Calculated properties

| Formula | Space group | Theory | Remark | Result | experiment |
|---|---|---|---|---|---|
| CdAlSbS | #160 | HSE06 | - | theoretical VBM–CBM gap 1.0 eV | - |
| Mn5Fe(100) slab | #65 | r²SCAN | - | surface energy σ 1.8 J/m² | - |
| LaWO4Cl | #62 | r²SCAN | - | density 6.26 g/cm³; energy above the convex hull of competing phases 11 meV per atom; cohesive energy E_c 6.39 eV atom⁻¹ | - |
| Y2Co2In | #65 | r²SCAN | - | density 6.48 g/cm³; energy above the convex hull of competing phases 14 meV per atom; cohesive energy E_c 4.35 eV atom⁻¹; total density of states (TDOS) at E_F 0.50 per eV per atom | - |
| Cu2GaBS4 | #82 | strained cells' stresses (r²SCAN+rVV10) | - | longitudinal modulus used as AMSET input 172 GPa | - |
| CuInSiTe4(101) slab | #82 | r²SCAN | may be polar | surface energy σ 0.4 J/m² | - |
| Li2GeF6 | #150 | r²SCAN+rVV10 | - | average volume per atom 10 Å³/atom | volume 10.48 Å³/atom (diffraction) |
| BaSrSmSbO6 | #216 | r²SCAN | - | density 6.44 g/cm³; energy above the convex hull of competing phases 39 meV per atom | - |
| BaZnSn | P63/mmc | r²SCAN, with independent particles | - | film extinction coefficient at 193 nm 1.95; 193 nm refractive index (RI) of the film 0.94 | - |
| Zr6ZnSn | #200 | r²SCAN | - | modulus of rigidity 55 GPa; Young's modulus 140 GPa | - |
| HgZn2Te3 | #44 | DD-r²SCANH with spin-orbit coupling | - | offset of the lowest direct gap above the band gap computed with DD-r²SCANH 0.00 eV | - |
| CsCrN2(111) slab | #227 | r²SCAN | - | surface energy σ 0.6 J/m² | - |